{"formula": "indium tantalum niobium oxide (In2TaNbO8)", "sg": "P2, no. 3", "case": "under biaxial strain of -0.75% in the (010) plane", "xc": "PBEsol", "cell volume per atom [Å^3/atom]": 12.0}
{"formula": "AlSiS", "sg": "R-3m, no. 166", "case": "under biaxial strain of +0.75% in the (0001) plane", "xc": "MACE-MPA-0+D3(BJ) (machine-learned potential)", "cell volume per atom [Å^3/atom]": 20.4}
{"formula": "Al5PAs3Sb", "sg": "R3m, no. 160", "xc": "r²SCAN+D3(BJ)-ATM", "cell volume per atom [Å^3/atom]": 23.4}
{"formula": "CuInSiS4", "sg": "I-4", "case": "-0.5% biaxial strain in the (001) plane", "xc": "PET-OMat-S+D3(BJ) (machine-learned potential)", "cell volume per atom [Å^3/atom]": 21.0}
{"formula": "magnesium zinc oxide (MgZnO2)", "sg": "P4/nmm, no. 129", "case": "pressurized to 8 GPa", "xc": "LDA", "cell volume per atom [Å^3/atom]": 8.9}
{"formula": "magnesium mercury telluride (Mg3HgTe4)", "sg": "P-43m, no. 215", "xc": "optB88-vdW", "cell volume per atom [Å^3/atom]": 35.0}
{"formula": "Ta2Ti3C2N3", "sg": "P3m1, no. 156", "xc": "PBEsol", "cell volume per atom [Å^3/atom]": 10.3}
{"formula": "potassium indium silicide (KInSi)", "sg": "P-6m2, no. 187", "xc": "PBEsol", "cell volume per atom [Å^3/atom]": 30.8}
{"formula": "barium magnesium oxide (BaMg2O3)", "sg": "Immm, no. 71", "case": "under biaxial strain of -2.25% in the (010) plane", "xc": "r2SCAN", "cell volume per atom [Å^3/atom]": 12.8}
{"formula": "HfZrMoCu intermetallic", "sg": "F-43m, no. 216", "xc": "LDA", "cell volume per atom [Å^3/atom]": 16.7}
{"formula": "Sc3RbCu2O6", "sg": "C2/m", "xc": "HSE06", "cell volume per atom [Å^3/atom]": 14.2}
{"formula": "calcium yttrium copper sulfide (CaYCuS3)", "sg": "C2/m, no. 12", "xc": "r²SCAN+D3(BJ)-ATM", "cell volume per atom [Å^3/atom]": 20.6}
{"formula": "Ba2Pd3Ga intermetallic", "sg": "Pmm2, no. 25", "xc": "HSE06", "cell volume per atom [Å^3/atom]": 26.7}
{"formula": "lead magnesium tin telluride (PbMgSnTe3)", "sg": "Imm2, no. 44", "xc": "HSE06", "cell volume per atom [Å^3/atom]": 31.1}
{"formula": "niobium vanadium selenide (NbVSe5)", "sg": "Pnma, no. 62", "xc": "r2SCAN", "cell volume per atom [Å^3/atom]": 32.8}
{"formula": "CuGaSe2", "sg": "P-4m2", "experimental value": "CuGaSe2 (I-42d): volume 21.76 Å³/atom (293 K, diffraction)", "xc": "B3PW91", "cell volume per atom [Å^3/atom]": 22.3}
{"formula": "gallium mononitride (GaN)", "sg": "R3m, no. 160", "experimental value": "GaN (P63mc): volume 11.52 Å³/atom (diffraction)", "xc": "vdW-DF-cx", "cell volume per atom [Å^3/atom]": 11.7}
{"formula": "Ga6P2As3Sb", "sg": "P-4m2, no. 115", "xc": "PET-OMAD-S+D3(BJ) (machine-learned potential)", "cell volume per atom [Å^3/atom]": 22.0}
{"formula": "CaNi2Zn2 intermetallic", "sg": "I4/mmm, no. 139", "xc": "AM05", "cell volume per atom [Å^3/atom]": 15.9}
{"formula": "GaAl4P4Sb", "sg": "R3m, no. 160", "xc": "GFN1-xTB (tight binding)", "cell volume per atom [Å^3/atom]": 22.2}
{"formula": "rubidium cesium calcium hydride (RbCsCaH4)", "sg": "I4mm, no. 107", "xc": "r2SCAN", "cell volume per atom [Å^3/atom]": 22.4}
{"formula": "AgAuTe2", "sg": "P3m1", "xc": "revTPSS", "cell volume per atom [Å^3/atom]": 29.6}
{"formula": "Cu3Sn4 intermetallic", "sg": "C2/m, no. 12", "xc": "HSE06", "cell volume per atom [Å^3/atom]": 20.0}
{"formula": "Zn2SnSiSb3P", "sg": "P1, no. 1", "xc": "HSE06", "cell volume per atom [Å^3/atom]": 27.2}
{"formula": "iron monosilicide (FeSi)", "sg": "Pm-3m, no. 221", "case": "under biaxial strain of +1% in the (001) plane", "xc": "HISS", "cell volume per atom [Å^3/atom]": 9.9}
{"formula": "HfScAu8Zn2 intermetallic", "sg": "P-1, no. 2", "case": "pressurized to 1.5 GPa", "xc": "PBEsol", "cell volume per atom [Å^3/atom]": 16.8}
{"formula": "Ru2CuAl intermetallic", "sg": "Fm-3m, no. 225", "xc": "PBEsol", "cell volume per atom [Å^3/atom]": 12.8}
{"formula": "LiRh2Al intermetallic", "sg": "Fm-3m, no. 225", "xc": "PET-OMat-S (machine-learned potential)", "cell volume per atom [Å^3/atom]": 13.0}
{"formula": "MgHgGe2As4", "sg": "I-4", "case": "-1.2% uniaxial strain along [001]", "xc": "HSE06", "cell volume per atom [Å^3/atom]": 24.9}
{"formula": "TaPt3 intermetallic", "sg": "P4/mmm, no. 123", "experimental value": "TaPt3 (Pmmn): volume 15.39 Å³/atom (diffraction)", "xc": "MS-PBEl", "cell volume per atom [Å^3/atom]": 15.4}
{"formula": "lanthanum indium selenide (LaInSe2)", "sg": "Pmn2_1, no. 31", "xc": "PBEsol", "cell volume per atom [Å^3/atom]": 25.8}
{"formula": "GaCuOS", "sg": "R-3m, no. 166", "xc": "r2SCAN", "cell volume per atom [Å^3/atom]": 12.8}